Compound & Symmetry & System & Method & Remark & Result & lab value \\
\hline
LiSi$_2$ & I4/mcm & - & PBEsol & - & E$_{form}$ 0.22 eV per atom & - \\
AlB$_5$N$_6$ & R32 & -2% (0001) biaxial strain & LDA & - & harmonic mean of the directional hole effective masses 0.956 m₀ & - \\
InBNSb & R3m & - & PET-OMat-S (machine-learned potential) & - & cell volume per atom 17.7 A^3/atom & - \\
Mg$_5$STe$_4$ & R3m & - & LDA & - & cell volume per atom 30.6 A^3/atom & - \\
CoPdSi & F$\bar{4}$3m & - & PBE & - & density 7.707 g/cm3; average nearest-neighbor distance 2.383 Å; a-axis lattice constant 5.504 Å; average of the 4 shortest interatomic distances from the Co site 2.383 Å & - \\
Al$_4$Se$_3$S & P3m1 & - & r²SCAN+D4 & - & electron effective mass 0.66 m₀ & - \\
MoNiSi & F$\bar{4}$3m & - & PBE & - & lowest zone-center optical phonon frequency (negative if imaginary) 233.9 cm-1 & - \\
Ti$_3$Nb$_3$Al$_2$C$_4$ & P$\bar{3}$m1 & - & PW91 & - & near-Fermi-level density of states (DOS, window half-width ≈ 0.4 eV) 0.336 states/eV per atom & - \\
HfTiGe2Si2 & C2 & - & PBEsol & - & cell volume per atom 15.6 A^3/atom & - \\
AgIn & P4/mmm & +2.4% biaxial strain in the (001) plane & LDA & - & lowest zone-center optical phonon frequency (negative if imaginary) 81.99 cm-1 & - \\
AuAg$_2$CuIn$_{12}$ & Pmm2 & +1.6% (100) biaxial strain & r2SCAN & doubtful & strain energy per atom 2.551 meV per atom & - \\
β-lithium orthophosphate & Pmn2$_1$ & - & HSE06@PBE & - & calculated bandgap 7.69 eV & Li3PO4 (γ, Pnma): band gap = 8.0 eV (single crystal) \\
Cd$_3$Mn$_2$O$_7$ & I4/mmm & - & PBE+U & - & largest on-site spin moment 2.970 μB & - \\
TaNbC$_2$ & Imma & - & MACE-MPA-0 (machine-learned potential) & - & cell volume per atom 11.3 A^3/atom & - \\
SrRh2 & Fd-3m & - & LDA & - & near-Fermi-level density of states (DOS, window half-width ≈ 0.2 eV) 1.152 states/eV per atom & - \\
NaLiV$_2$O$_6$ & C2/c & - & PBE+U & - & a-axis lattice constant 10.34 Å; b-axis lattice constant 10.24 Å; cell parameter along the c axis 5.881 Å; β (conventional cell) 112.4 degrees & a = 10.184, b = 9.067, c = 5.832 Å (X-ray diffraction, on the paper's own axes) \\
Na2MoO4 & Fd-3m & -1% biaxial strain in the (001) plane & PBEsol & - & cell volume per atom 13.2 A^3/atom & unstrained Na2MoO4 (Fd-3m): volume = 13.50 Å³/atom (298 K, diffraction) \\
Ca$_2$ZnO$_3$ & Immm & +3.6% (001) biaxial strain & HSE06@PBE & - & calculated bandgap 3.77 eV & - \\
Ni3Cu2Al5 & P4/mmm & - & SCAN & doubtful: the k-mesh, or the interpolation on it, may be too coarse & near-Fermi-level density of states (DOS, window half-width ≈ 0.2 eV) 0.261 states/eV per atom & - \\
W$_3$MoS$_8$ & Pmm2 & -0.5% (010) biaxial strain & PBE+D3(BJ) & - & a-axis lattice constant 3.137 Å; b-axis lattice constant 12.14 Å; cell parameter along the c axis 5.434 Å; density 7.257 g/cm3; average nearest-neighbor distance 2.401 Å; minimum distance from W to its nearest neighbors 2.397 Å & - \\
YSc3Al3N7 & R3m & +1.2% biaxial strain in the (0001) plane & PET-MAD-S 1.6 (machine-learned potential) & - & cell volume per atom 10.6 A^3/atom & - \\
Na8Ti3SnO12 & C2 & at 4 GPa & PBEsol & - & cell volume per atom 10.8 A^3/atom & - \\
Na3NbO8 & I-42m & - & MACE-MPA-0 (machine-learned potential) & - & cell volume per atom 13.5 A^3/atom & - \\
Zr$_2$SSe$_2$Te & P3m1 & constrained to the Mo$_2$SSe$_2$Te lattice & LDA & doubtful & near-Fermi-level density of states (DOS, window half-width ≈ 0.4 eV) 0.661 states/eV per atom & - \\
C49 hafnium digermanide & - & +0.5% (001) biaxial strain & PET-OMAD-S (machine-learned potential) & - & strain energy per atom 0.445 meV per atom; mean biaxial stress (tension positive) 0.831 GPa & - \\
InAl$_2$As$_3$ & C222 & - & MACE-MPA-0+D3(BJ) (machine-learned potential) & without LO-TO splitting & highest optical phonon frequency at Γ 350 cm-1 & - \\
Ni$_4$Sb$_3$S$_5$ & R3 & - & r2SCAN & - & cell volume per atom 16.8 A^3/atom & - \\
SiSn & Imm2 & - & PBE & - & cell volume per atom 27.8 A^3/atom & - \\
cupric selenide & F$\bar{4}$3m & - & PBEsol & - & bulk modulus 81 GPa & - \\
GaAl$_2$Sb$_3$ & P3m1 & - & PBE & - & cell volume per atom 30.2 A^3/atom & - \\
Mg$_2$LiSc$_3$In$_2$ & P$\bar{4}$m2 & - & MACE-MPA-0 (machine-learned potential) & without LO-TO splitting & highest optical phonon frequency at Γ 287 cm-1 & - \\
Fe$_6$CoPd & Amm2 & - & SCAN & doubtful: it includes the strain energy of another functional's geometry & E$_{form}$ -0.10 eV per atom & - \\